Computed values

Measurements on VS (B8, P63/mmc) find a formation enthalpy of -188 kJ/mol (298 K). Calculations on VS (vanadium(II) sulfide) [Pmmn] with r2SCAN+rVV10 yield an E_form of -1.2 eV per atom. Calculations on RhCuTl2Cl6 [R3] with r2SCAN+rVV10 yield a mean atomic volume of 24 Å³/atom. Calculations on an atom of germanium dislodged from its site in a GaP lattice held at +2% strain with PBE (frozen lattice) yield a minimum recoil energy for displacement of 9.30 eV and an activation energy for return of 1.77 eV. Calculations on ThO (thorium(II) oxide) [Fm-3m] with r2SCAN+rVV10 yield an E_form of -2.9 eV per atom. Calculations on Sr4Pd9Ag4H2 [R-3m] with r²SCAN yield a mean atomic volume of 19 Å³/atom. Experiment gives BiCl3 (Pna21) a volume of 27.58 Å³/atom (diffraction). With r2SCAN+rVV10, we obtain for BiCl3 (bismuth(III) chloride) [Cmcm] a mean atomic volume of 25 Å³/atom. With r²SCAN, we obtain for Pt3P2 [R-3m] a mean atomic volume of 17 Å³/atom. With r2SCAN+rVV10, we obtain for Y2TeS2 [C2/c] a mean atomic volume of 28 Å³/atom.